| Crystal | Space group | Case | Functional | Theoretical E_gap [eV] | experimental value |
|---|---|---|---|---|---|
| CaAgAs (calcium silver arsenide) | P63/mmc, #194 | - | HSE06 | 0.44 | - |
| CuCrS2 (copper chromium sulfide) | R3m, #160 | (0001)-plane biaxial strain: +3%, cell clamped out of plane | HSE06 | 1.10 | CuCrS2 (R3m): band gap = 0.83 eV (nanostructure, UV-vis-NIR absorption) |
| CuInSe2 (copper indium selenide) | P-4m2, #115 | (001) biaxial strain, ε = +2% | WC | 0.00 | unstrained CuInSe2 (chalcopyrite, I-42d): band gap = 1.04 eV (single crystal, 300 K, spectroscopic ellipsometry) |
| CuGaTe2 | R3m | - | HSE06 | 0.00 | CuGaTe2 (chalcopyrite, I-42d): band gap = 1.24 eV |